Simulation summary

## indium gallium aluminum oxide InGaAl2O6 (Cm), uniaxial [100] strain of -3%, laterally clamped
HSE06@PBE results
computed E_g: 4.02 eV

## Sr2HfTiO6 (P4/mmm), -1.6% biaxial strain in the (001) plane
DFT (PBEsol) results
(001) out-of-plane strain: 0.834 %

## intermetallic AgAu2Sn (Pmm2)
r2SCAN meta-GGA results
remark: doubtful: the k-mesh, or the interpolation on it, may be too coarse
lattice parameter b: 5.895 Å
shortest Ag–X distance (X in the first shell): 2.926 Å

## intermetallic LaYAu2Bi4 (P4mm)
PET-OMat-S (machine-learned potential) results
C44: 20.29 GPa

## CaGeHNi (P4/nmm), -1% equibiaxial strain in (100)
DFT (PBEsol) results
c: 7.486 Å
density: 4.933 g/cm^3
average nearest-neighbor distance: 2.291 Å
shortest H–X distance (X in the first shell): 2.265 Å
maximum distance from H to its first-shell neighbors: 2.277 Å
(100) out-of-plane strain: 0.495 %
measured: unstrained CaGeHNi (P4/nmm): a = 4.004, c = 7.765 Å (diffraction)

## cadmium zinc tungsten oxide CdZnW2O8 (P2), +3% equibiaxial strain in (100)
mBJ results
remark: doubtful
electron effective mass m*: 3.02 m0

## α-bismuth ferrite, under uniaxial strain of +1.6% in the [0001] direction
PW91 results
remark: not the ground state
computed E_g: 0.00 eV

## intermetallic Mo3Cr3Sn2 (R32)
PET-OMat-S (machine-learned potential) results
lowest zone-center optical phonon frequency (negative if imaginary): 81.79 cm⁻¹

## HgBi2 (P6/mmm)
DFT-LDA results
atomic volume: 28.0 Å³ per atom

## Re3SSe5, freestanding sheet
DFT (PBE) results
computed E_g: 0.00 eV

## RbC8 (rubidium graphite) (P6/mmm), +1.5% equibiaxial strain in (0001)
PBE+D3(BJ) results
mean density of states in a window of roughly ±0.2 eV centred on E_F: 0.240 states/eV per atom

## epsilon-indium monoselenide
PBE+D3(BJ) results
E_form: -0.48 eV/atom
measured: InSe (phase not stated): formation enthalpy = -28.2 kcal/mol (298 K, combustion calorimetry)

## CGe5 (P-62m)
DFT (PBEsol) results
computed E_g: 0.00 eV

## indium aluminum phosphide InAlP2 (P-4m2), under uniaxial strain of -2% in the [001] direction
DFT (PBE) results
computed E_g: 1.65 eV
measured: Al0.5In0.5P (alloy, F-43m): smallest direct gap = 2.61 eV (film, 6e+17 carriers per cm³, p-type cladding layer in laser structure, photoreflectance)

## CNNbTa (Pmm2)
SCAN results
atomic volume: 11.2 Å³ per atom

## intermetallic RuAg3 (Cmmm)
PET-OMat-S (machine-learned potential) results
atomic volume: 16.7 Å³ per atom